Computed values

Au3HfTe4 (100) (space group P-43m, cubic) | r²SCAN | surface energy 0.31 J/m2
CaMgS2 (space group P3m1, trigonal) | r²SCAN | E_form -1.93 eV/atom
MnCuGa (10-12) (space group P63/mmc, hexagonal) | RPBE | Ead of O using RPBE -0.005 eV
Co2SbTe (space group P-6m2) | r2SCAN+rVV10 | volumetric mass density 8.48 g/cc | E_hull (compound itself excluded from the hull) 116 meV/atom | crystal binding energy relative to isolated atoms 3.86 eV/atom | density of states at the Fermi level 0.52 per eV per atom
Sr6HfO8 (space group Fm-3m) | r²SCAN | ε_STH − ε_VBM 1.70 eV | self-trapped hole (STH) binding energy 0.62 eV | O-site self-trapped hole (STH) level above the valence band edge 1.70 eV
CsVN2 (space group Fd-3m, cubic) | r²SCAN | mean atomic volume 18.0 Å^3/atom
stannite-type Cu2ZnGeTe4, without spin polarization | HSE | theoretical VBM–CBM gap 0.50 eV
TiAl2Si (space group I4/mmm), (112) surface | RPBE (remark: on (112), next to Al and Ti) | RPBE dissociative adsorption energy of H2 (adjacent fragments) 0.11 eV
CuBe2GaTe4 (101) (space group I-42m, tetragonal) | r2SCAN+rVV10 | surface energy 0.66 J/m2
CaMg2As2 (space group P-3m1, trigonal) | r2SCAN+rVV10 | K0 56 GPa
CaY5Ag6 (space group Cmmm), (100) surface | r²SCAN | WF 3.24 eV
KMgP (space group P4/nmm) | r²SCAN | mean atomic volume 24.9 Å^3/atom
PmZn2Al2 (space group I4/mmm, tetragonal) | r²SCAN (remark: 4f moments left out) | net spin moment 0.00 μ_B/atom
hexagonal GeSb2Te4 (space group R-3m) | r2SCAN+D4 | shear modulus 23 GPa | modulus of elasticity in tension 54 GPa
Fe8TaO4(PO4)7 (space group P1, triclinic) | r2SCAN+U | K0 5 GPa
GdCuAl (10-10) (space group P-62m, hexagonal) | r²SCAN | surface energy 1.42 J/m2
NaBaSn (space group Pnma) | r2SCAN+rVV10 | volumetric mass density 4.28 g/cc | E_hull (compound itself excluded from the hull) 95 meV/atom | crystal binding energy relative to isolated atoms 2.76 eV/atom | density of states at the Fermi level 0.78 per eV per atom
Mg2MoO4 (space group Pbca, orthorhombic) | r2SCAN+U (remark: the magnetic order is undecided) | net spin moment 0.29 μ_B/atom
NaCH2ON5·2H2O (space group C2/c) | r²SCAN | net spin moment 0.00 μ_B/atom
Sc2(SeO3)3 (space group P63/m) | r2SCAN+rVV10 | mean atomic volume 15.2 Å^3/atom; vs measured: volume 15.68 Å³/atom (diffraction)
LuBi15Zr16O56 (space group R-3m, rhombohedral) | r²SCAN | theoretical VBM–CBM gap 3.26 eV
MoB (space group I41/amd, tetragonal) | r2SCAN, Reuss's bound at 300 K | Reuss bulk modulus KR at 300 K (r2SCAN) 314.0 GPa; vs measured: bulk modulus 311 GPa (powder, angle-dispersive X-ray diffraction in a diamond anvil cell)
BiTaO4 (space group P-1) | DD-RSH-CAM with spin-orbit coupling | theoretical VBM–CBM gap 4.50 eV; vs measured: band gap 3.06 eV (powder, UV-vis diffuse reflectance)
Zr2ZnN (150) (space group Cmcm, orthorhombic) | r²SCAN | WF 3.46 eV